DFT results

compound, symmetry, method, volume [Å³ per atom], experiment
ZnGeN2, R3m, PBEsol+D3(BJ), 11.3, ZnGeN2 (Pna21): volume = 11.40 Å³/atom (diffraction)
SnPtSe4, "C2/m, #12", rev-vdW-DF2, 23.8, -